- indium tin sulfide (In₂SnS) in I4̄2d: r2SCAN+rVV10 shear modulus G 17 GPa, modulus of elasticity 46 GPa
- copper mercury gallium sulfide (CuHg₂GaS₄) in I4̄2m: DFT-r2SCAN mass per unit volume 6.24 g/cm3, energy above the convex hull of competing phases 33 meV per atom, E_coh 2.88 eV/atom
- CeRu2Ge2 in I4/mmm: r2SCAN+rVV10 average volume per atom 18.0 Å³ per atom
- Magnéli phase V₄O₇, gap: HSE06, wavelength: 589, thickness: 100: r2SCAN+U with independent particles and HSE06's gap, where absorption reaches 1 per μm (remark: by direct transitions alone, 0.13 eV above the indirect gap) E(α = 1 μm⁻¹) 1.69 eV
- CaZrN2 in R-3m: Boltzmann equation in r2SCAN wave-like tunneling fraction of the lattice thermal conductivity at 300 K from the Boltzmann transport equation with r2SCAN 2.05 %, ratio of largest to smallest principal lattice thermal conductivity at 300 K from the phonon Boltzmann equation at the r²SCAN level 1.70, worst-direction phonon thermal conductivity kph at 300 K (Boltzmann transport, r2SCAN) 8.65 W m⁻¹ K⁻¹, mean relative phonon linewidth at 300 K (BTE, r2SCAN) 2.24 %, lattice thermal conductivity (κxx + κyy + κzz)/3 at 300 K in r2SCAN 12.68 W m⁻¹ K⁻¹
- rhodium iridium boride (RhIrB) in Pnma: DFT-r2SCAN average volume per atom 11.8 Å³ per atom
- CsAu3Pb4 in P4/mmm: DFT-r2SCAN net magnetization 0.00 μB per atom
- MgKBO₃ in P2₁3: strained cells' levels (r2SCAN, without spin-orbit coupling) hole deformation potential 1.8 eV
- ordered Ba₀.₅Ca₀.₅Ga₂O₄ in Imm2: HSE06, on the structure from r2SCAN, of the electrons alone, at long wavelengths optical birefringence from the HSE06 hybrid functional 0.041, HSE06 refractive index 1.782
- Hg2SeS in P3m1: Boltzmann equation in r2SCAN+rVV10 mean relative phonon linewidth at 300 K (BTE, r2SCAN) 23.71 %
- Ca₂GeO₄ in Cmc2₁: r2SCAN0 average volume per atom 11.4 Å³ per atom; vs experiment: Ca2GeO4 (Pnma): volume = 14.46 Å³/atom (295 K, diffraction)
- Sc-Pt-In compound Sc₃Pt₂In₃ in P6̄2m, (112̄1) face: DFT-r2SCAN surface energy 1.22 J/m²
- GeSiO4 in I-4: DFT-r2SCAN lattice thermal conductivity along the a axis at 300 K from the Boltzmann transport equation with r2SCAN 13.17 W m⁻¹ K⁻¹, phonon thermal conductivity along b at 300 K from r²SCAN Boltzmann transport calculations 13.17 W m⁻¹ K⁻¹, lattice thermal conductivity κL in the c direction at 300 K from the phonon BTE with the r2SCAN functional 8.99 W m⁻¹ K⁻¹, thermal-conductivity-weighted median phonon mean free path at 300 K from r2SCAN BTE calculations 20.0 nm, r2SCAN-BTE orientationally averaged lattice thermal conductivity at 300 K in the isotopically pure limit 11.88 W m⁻¹ K⁻¹, 4ph scattering rate Γ_4ph normalised by the total rate for heat-carrying modes at 300 K (BTE with r2SCAN force constants) 40.3 %
- Ba2OTe in P4/nmm: HSE06 with spin-orbit coupling where it matters, over all directions me* 0.39 m₀
- SrPtAs in P63/mmc, (11-24) surface: r2SCAN+rVV10 WF 3.64 eV
- yttrium germanide (Y₂Ge) in P6̄2m, (101̄0) face: r2SCAN+rVV10 WF 3.12 eV
- nickel niobium oxide (NiNbO₃) in P1̄: r2SCAN+U (remark: without scattering by spins) κL along a at 300 K (BTE, r2SCAN+U) 10.42 W m⁻¹ K⁻¹, κ_lat,b (300 K, BTE, r²SCAN+U) 9.56 W m⁻¹ K⁻¹, phonon thermal conductivity in the c direction at 300 K from the BTE with r2SCAN+U force constants 10.28 W m⁻¹ K⁻¹, phonon thermal conductivity κph in the direction where it is highest, from the Boltzmann equation with r2SCAN+U at 300 K 10.44 W m⁻¹ K⁻¹, average κL at 300 K without isotope scattering (r2SCAN+U, phonon BTE) 9.94 W m⁻¹ K⁻¹
- RuMgLaBaO₆ in R3: DFT-r2SCAN largest atom-resolved magnetic moment 1.53 μ_B, magnetisation μ0M 0.00 T, energy advantage of parallel spin alignment over the best alternative arrangement -32 meV per magnetic atom
- cadmium indium aluminum telluride (CdInAlTe₄) in I4̄: perturbation theory (r2SCAN) ε∞ (AMSET input) 7.9
- AlZnPS in R3m: Boltzmann equation in r2SCAN+rVV10 wave-like tunneling fraction of the lattice thermal conductivity at 300 K from the Boltzmann transport equation with r2SCAN 0.44 %, κ_lat anisotropy (most conductive over least conductive direction) at T = 300 K in r2SCAN with a dispersion correction 1.16, lowest directional κL at 300 K (r2SCAN+vdW) 20.72 W m⁻¹ K⁻¹, average frequency-normalised phonon broadening at 300 K from r2SCAN including dispersion interactions 0.8 %, orientation-averaged phonon thermal conductivity at 300 K from r²SCAN Boltzmann transport calculations 22.94 W m⁻¹ K⁻¹
- Sc-Cu-Al compound Sc₂Cu₃Al₅ in Cmc2₁, (100) face: DFT-r2SCAN WF 4.39 eV
- titanium tantalum aluminum carbide (Ti₂TaAlC₂) in P6₃/mmc: r2SCAN+rVV10 calculated band gap 0.00 eV
- FeOF in P4₂/m: r2SCAN+U, Reuss's bound at 300 K Reuss-averaged bulk modulus at 300 K from r2SCAN with a Hubbard U correction 136.7 GPa
- calcium magnesium nitride (CaMg₂N₂) in P3̄m1: DD-r2SCANH calculated band gap 3.98 eV; vs experiment: band gap = 3.25 eV (powder, optical reflectance)